First-principles data

According to PBEsol, TiPt2Al4 (R-3m) has a volume per atom of 15.6 Å3/atom.
According to AM05, Ni2AuIn4 (R-3m) has a volume per atom of 19.3 Å3/atom.
According to HSE06+D3, molybdenum(IV) sulfide (P-6m2, No. 187) has a volume per atom of 18.2 Å3/atom. As measured, MoS2 (R3m) has a volume of 17.68 Å³/atom (diffraction).
At the r²SCAN+D3(BJ) level, rhombohedral Se (R-3) (at 3 GPa) shows a volume per atom of 23.8 Å3/atom. In the lab, Se (R-3) at ambient pressure shows a volume of 27.51 Å³/atom (diffraction).